Task: estimate the N12 result for La2NiO4 (space group Cmce).
Answer: DOS near E_F (about ±0.4 eV) 0.253 states/eV per atom, electron spin polarization in an energy window around E_F -43.21 % and maximum local spin moment 0.403 Bohr magnetons
Measurements on it find an ordered moment of 1.7 μB (for Ni, roughly, by neutron diffraction).

Q: What does PBEsol give for InGa₃ (space group P4mm)?
A: The DOS near E_F (about ±0.4 eV) is 0.385 states/eV per atom.

Q: What does r2SCAN give for Sr₂Rh₄Sn₃Sb (space group C222)?
A: The DOS near E_F (about ±0.4 eV) is 0.532 states/eV per atom.

Task: estimate the r2SCAN result for substitutional platinum on the rhodium site (Pt_{Rh}) (site 3 of 3) in Ru₅Rh₃Co₄ (space group P3m1) (with 16.7% platinum).
Answer: DOS near E_F (about ±0.4 eV) 0.969 states/eV per atom, electron spin polarization in an energy window around E_F -15.28 %, total spin moment m_s of the cell 15.62 Bohr magnetons and maximum local spin moment 2.060 Bohr magnetons

Q: What does PBEsol give for a neutral Cu-on-Au antisite (site 3 of 3) in Ca6Au5Cu (space group C2/m) (36-atom cell)?
A: The DOS near E_F (about ±0.4 eV) is 0.636 states/eV per atom.

Q: What does OFR2 give for Cu₃AsS₄ (space group P4̄3m)?
A: The DOS near E_F (about ±0.4 eV) is 0.399 states/eV per atom.

Task: estimate the PBEsol result for BaSrCaAg3O6 (space group Cm).
Answer: DOS near E_F (about ±0.4 eV) 0.169 states/eV per atom and maximum phonon frequency at Γ (simulation cell) 551.3 1/cm

Task: estimate the HSE06 result for MoAlO₄ (space group Cmmm).
Answer: DOS near E_F (about ±0.4 eV) 0.057 states/eV per atom

Q: What does LDA give for Sn₄Zn₄Te₅Se₃ (space group Cmm2)?
A: The DOS near E_F (about ±0.4 eV) is 0.126 states/eV per atom.

Q: What does HSE06 give for Ru2CoNiAl4 (space group Cmmm)?
A: The DOS near E_F (about ±0.4 eV) is 0.201 states/eV per atom.

Q: What does r2SCAN give for Fe substituting for Ga in Ti2GaN (space group P63/mmc) (1 in 8)?
A: The DOS near E_F (about ±0.4 eV) is 0.422 states/eV per atom, the electron spin polarization in an energy window around E_F is -0.09 % and the maximum local spin moment is 2.909 Bohr magnetons.

Task: estimate the PBEsol result for neutral hydrogen in an interstitial position (Hᵢ) in Pd₇Ni (space group Fm3̄m) (32-atom simulation cell).
Answer: DOS near E_F (about ±0.4 eV) 1.560 states/eV per atom, electron spin polarization in an energy window around E_F -26.28 % and maximum local spin moment 0.960 Bohr magnetons

Task: estimate the MS-B86bl result for substitutional germanium on the tin site (Ge_{Sn}) in Sc₄Au₃Sn (space group R3̄m) (site fraction 1/4).
Answer: DOS near E_F (about ±0.4 eV) 0.658 states/eV per atom

Task: estimate the HSE06 result for substitutional germanium on the indium site (Ge_{In}) (9-fold site) in La₅In₃O (space group Fmmm) (site fraction 1/12) (remark: doubtful: the average over energy may be far from the value at the Fermi level itself, and can even change the other way).
Answer: DOS near E_F (about ±0.4 eV) 0.651 states/eV per atom

Q: What does AM05 give for substitutional arsenic on the copper site (As_{Cu}) in Ba₂CuO₃ (space group Immm) (site fraction 1/5)?
A: The DOS near E_F (about ±0.4 eV) is 0.112 states/eV per atom.

Task: estimate the LAK result for a neutral germanium vacancy (V_{Ge}) in YGaGe (space group P3m1) (24-atom simulation cell).
Answer: DOS near E_F (about ±0.4 eV) 0.311 states/eV per atom

Task: estimate the PBEsol result for substitutional ruthenium on the iridium site (Ru_{Ir}) (6-fold site) in Ir₃Ni₅Si₈ (space group Cm) (site fraction 1/6).
Answer: DOS near E_F (about ±0.4 eV) 0.232 states/eV per atom

Task: estimate the r2SCAN result for Ca substituting for Mg (11-fold site) in BaMg6Ag4 (space group P-6m2) (1 in 18).
Answer: DOS near E_F (about ±0.4 eV) 0.511 states/eV per atom

Q: What does r2SCAN give for AgO (space group P4₂/mmc)?
A: The DOS near E_F (about ±0.4 eV) is 0.485 states/eV per atom, the Hill shear modulus is 8.15 GPa, the isotropic Young's modulus in the Voigt–Reuss–Hill (VRH) scheme is 23.91 GPa, the elastic stiffness c11 is 139.8 GPa, the elastic stiffness c12 is 85.22 GPa and the elastic stiffness c13 is 117.3 GPa.

Task: estimate the HLE17 result for a neutral selenium vacancy (V_{Se}) (site 3 of 4) in NbWMo₂Se₈ (space group Imm2) (24-atom simulation cell).
Answer: DOS near E_F (about ±0.4 eV) 0.411 states/eV per atom

Task: estimate the PBEsol result for PdRhAg (space group P2/m).
Answer: DOS near E_F (about ±0.4 eV) 1.268 states/eV per atom

Q: What does optB88-vdW give for substitutional platinum on the titanium site (Pt_{Ti}) in L12 TiIr₃ (site fraction 1/8)?
A: The DOS near E_F (about ±0.4 eV) is 0.770 states/eV per atom.

Task: estimate the r2SCAN result for ScMnNi4 (space group F-43m).
Answer: DOS near E_F (about ±0.4 eV) 0.740 states/eV per atom, electron spin polarization in an energy window around E_F -49.08 % and maximum local spin moment 4.119 Bohr magnetons

Q: What does SCAN+rVV10 give for Nb₅Cr (space group Cmmm)?
A: The DOS near E_F (about ±0.4 eV) is 1.214 states/eV per atom.

Q: What does r2SCAN give for a neutral yttrium vacancy (V_{Y}) (16-fold site) in YAgAl₂ (space group C2/m) (36-atom simulation cell)?
A: The DOS near E_F (about ±0.4 eV) is 0.456 states/eV per atom.

Task: estimate the OFR2 result for Cr12SnSi3 (space group Fm-3).
Answer: DOS near E_F (about ±0.4 eV) 0.709 states/eV per atom

Q: What does r2SCAN give for a neutral Fe vacancy (site 1 of 6) in Fe14ZnGe (space group Cmmm) (32-atom cell)?
A: The DOS near E_F (about ±0.4 eV) is 0.602 states/eV per atom, the electron spin polarization in an energy window around E_F is -45.18 %, the total spin moment m_s of the cell is 71.42 Bohr magnetons and the maximum local spin moment is 2.951 Bohr magnetons.

Task: estimate the optB88-vdW result for substitutional sodium on the strontium site (Na_{Sr}) in Sr₂Al₃Sn (space group R3̄m) (site fraction 1/8).
Answer: DOS near E_F (about ±0.4 eV) 0.427 states/eV per atom

Q: What does vdW-DF-cx give for substitutional gold on the copper site (Au_{Cu}) in HgBa₂CuO₄ (space group P4/mmm) (site fraction 1/4)?
A: The DOS near E_F (about ±0.4 eV) is 0.089 states/eV per atom.

Task: estimate the r2SCAN result for substitutional zinc on the palladium site (Zn_{Pd}) (4-fold site) in LaPd₂Al₂ (space group P4/nmm) (site fraction 1/16).
Answer: DOS near E_F (about ±0.4 eV) 0.663 states/eV per atom

Task: estimate the HSE03 result for a neutral titanium vacancy (V_{Ti}) (site 1 of 3) in Zr₃Ta₂Ti₃Si₈ (space group Pm) (32-atom simulation cell).
Answer: DOS near E_F (about ±0.4 eV) 0.352 states/eV per atom

Q: What does SOGGA give for substitutional niobium on the titanium site (Nb_{Ti}) in Ti₃Ir₂In₃ (space group P6̄2m) (site fraction 1/9)?
A: The DOS near E_F (about ±0.4 eV) is 0.551 states/eV per atom.